Calculated properties

1. Mg₂Cu intermetallic [Fddd, No. 70]: r2SCAN+D3 average volume per atom 17 Å^3/atom [measured: volume 18.22 Å³/atom (diffraction)]
2. BaZnOS (barium zinc oxysulfide) [Cmcm, No. 63]: revTPSS average volume per atom 19 Å^3/atom [measured: volume 19.47 Å³/atom (240 K, diffraction)]
3. rock-salt RbH [Fm-3m]: revTPSS theoretical min. direct gap 3.47 eV [measured: band gap 4.91 eV (powder, optical transmission)]
4. chalcopyrite cadmium germanium arsenide: HSE06+D3 theoretical Eg 0.7 eV [measured: band gap 0.53 eV]
5. Mg4Nb2O9 [P-3c1]: r2SCAN0 E_form -3.0 eV atom⁻¹ [measured: formation enthalpy -4424 kJ/mol, or -3.057 eV/atom (powder, DSC heat of reaction of MgO with Nb2O5)]
6. inverse spinel nickel ferrite [Imma, No. 74]: vdW-DF2 lattice parameter along the a axis 6.010 Å, b lattice parameter 6.040 Å, c-axis length 8.463 Å
7. cubic calcium titanate: r2SCAN0 theoretical min. direct gap 5.02 eV [measured: CaTiO3 (orthorhombic perovskite, Pnma): smallest direct gap 3.5 eV (Gamma-Gamma, approximate)]
8. BaTm₂CuO₅ (barium thulium copper oxide) [Pnma, No. 62]: DFT (PBE) (remark: in its own antiferromagnetic order; 4f moments left out) magnetic moment 0.0 Bohr magnetons per atom
9. BeAl₂O₄ (beryllium aluminate) [Pnma, No. 62]: revPBE+D3 modulus of elasticity in shear (isotropic) 155 GPa, polycrystalline Young's modulus E 378 GPa, isotropic Poisson's ratio 0.216, elastic stiffness c11 418 GPa, elastic stiffness c12 117 GPa, elastic stiffness c13 103 GPa [measured: shear modulus 160 GPa (single crystal, aggregate average of measured single-crystal elastic constants), Young's modulus 446 GPa, Poisson's ratio 0.3]
10. titanium tin carbide MAX phase: LAK lattice parameter along the a axis 3.193 Å, c-axis length 13.850 Å [measured: a = 3.16, c = 13.67 Å (MAX phase)]
11. Tl₆SeI₄ (thallium selenoiodide) [P4/mnc, No. 128]: r2SCANh theoretical min. direct gap 2.34 eV [measured: band gap 1.86 eV]
12. wurtzite beryllium oxide: HSEsol θD 1284 K [measured: Debye temperature 1173 K]
13. Li₂In₂SiSe₆ [Cc, No. 9]: hybrid DFT (HSE06) theoretical Eg 2.5 eV [measured: band gap 2.54 eV (powder)]
14. Zn2GeO4 [R-3]: r2SCAN+D3 E_form -1.7 eV atom⁻¹
15. LiInS2 [Pna21]: rev-vdW-DF2 E_form -1.0 eV atom⁻¹
16. Li2MoO4 [R-3]: r2SCAN0 ε_inf 2.65
17. cubic aluminum phosphide: hybrid DFT (HSE06) transverse optical phonon frequency at the Γ point 443 cm-1 [measured: zone-centre TO phonon 54.6 meV (300 K)]
18. Ca₂Fe₂O₅ (dicalcium ferrite) [Pnma, No. 62]: r2SCAN+U E_form -2.5 eV atom⁻¹ [measured: formation enthalpy -2124.2 kJ/mol (298 K)]
19. sillenite-type Bi₁₂GeO₂₀, r²SCAN-relaxed geometry: hybrid DFT (HSE06) theoretical Eg 3.6 eV [measured: band gap 3.25 eV (photoconductivity)]
20. InF₃ (indium fluoride) [R3̄c, No. 167]: r2SCAN+D3 theoretical min. direct gap 5.19 eV [measured: band gap 8.2 eV]
21. C15 HfV₂: DFT (r2SCAN) average volume per atom 17 Å^3/atom [measured: volume 16.87 Å³/atom (diffraction)]
22. NaBaP₃O₉ [P2₁2₁2₁, No. 19]: RPBE E_form -2.3 eV atom⁻¹
23. hexagonal Mn₅Si₃: rev-vdW-DF2 average volume per atom 11 Å^3/atom [measured: volume 12.44 Å³/atom (diffraction)]
24. body-centered orthorhombic beryllium hydride: optB88-vdW lattice parameter along the a axis 4.115 Å, b lattice parameter 9.015 Å, c-axis length 7.643 Å [measured: a = 4.16, b = 9.082, c = 7.707 Å (diffraction, on the paper's own axes)]
25. W5B21 [P63/m]: r2SCAN, corrected for spin-orbit coupling E_form -0.2 eV atom⁻¹
26. V₆O₁₃ (hexavanadium tridecaoxide) [C2/m, No. 12]: DFT (PBE) modulus of elasticity in shear (isotropic) 64.1 GPa, polycrystalline Young's modulus E 170 GPa, isotropic Poisson's ratio 0.324, elastic stiffness c11 280 GPa, elastic stiffness c12 159 GPa, elastic stiffness c13 93.9 GPa
27. FeSi-type cobalt monosilicide: DFT (PBEsol) E_form -0.7 eV atom⁻¹ [measured: formation enthalpy -0.52 eV/atom (298 K)]
28. zirconium tin carbide MAX phase: rev-vdW-DF2 lattice parameter along the a axis 3.368 Å, c-axis length 14.584 Å [measured: a = 3.35, c = 14.57 Å (MAX phase)]
29. CsCl-type LuPd: hybrid DFT (HSE06) average volume per atom 20 Å^3/atom [measured: volume 19.91 Å³/atom (diffraction)]
30. gamma-Ge3N4 [Fd-3m]: DFT (PBE) lattice parameter along the a axis 8.316 Å [measured: a = 8.213 Å (powder, X-ray diffraction)]
31. HgIn2S4 [Fd-3m]: r2SCAN0 theoretical min. direct gap 2.75 eV [measured: smallest direct gap 1.75 eV (optical reflection)]
32. scheelite-type BaMoO4 [I41/a]: hybrid DFT (HSE06) average volume per atom 17 Å^3/atom [measured: volume 16.67 Å³/atom (298 K, diffraction)]